With r²SCAN+SOC, we obtain for tetragonal ordered BaZr0.5Ti0.5O3 (#123) (external pressure of 16 GPa) a calculated VBM–CBM gap of 2.9 eV. As measured, BaZr0.5Ti0.5O3 (alloy, Pm-3m) at ambient pressure has a band gap of 3.3 eV (diffuse reflectance). Calculations on Pb2ZrTiO6 (I4/m) (-1.2% biaxial strain in the (001) plane) with DFT (PBEsol) yield a calculated VBM–CBM gap of 2.0 eV. Calculations on a two-dimensional structure of BrNNb with RPBE yield a calculated VBM–CBM gap of 0.0 eV. Calculations on tetragonal CaCdFP (#129) with rVV10 yield a calculated VBM–CBM gap of 1.1 eV. Calculations on trigonal Ag2InO4Sc (#164) (+1% isotropic strain within the (0001) plane) with DFT (PBE) yield a calculated VBM–CBM gap of 0.9 eV. Calculations on MgZnSe2 (R-3m) (-2% uniaxial strain along [0001]) with HSE06@PBE yield a calculated VBM–CBM gap of 1.1 eV. With DFT (PBE), we obtain for monoclinic ordered Cd0.25Zn0.75O (#6) a calculated VBM–CBM gap of 0.3 eV. Experiment gives Cd0.25Zn0.75O (alloy, P63mc) a band gap of 2.46 eV (film, near-band-edge luminescence). With HSE06@PBE, we obtain for cubic K2SnBr6 (Fm-3m) a calculated VBM–CBM gap of 2.2 eV.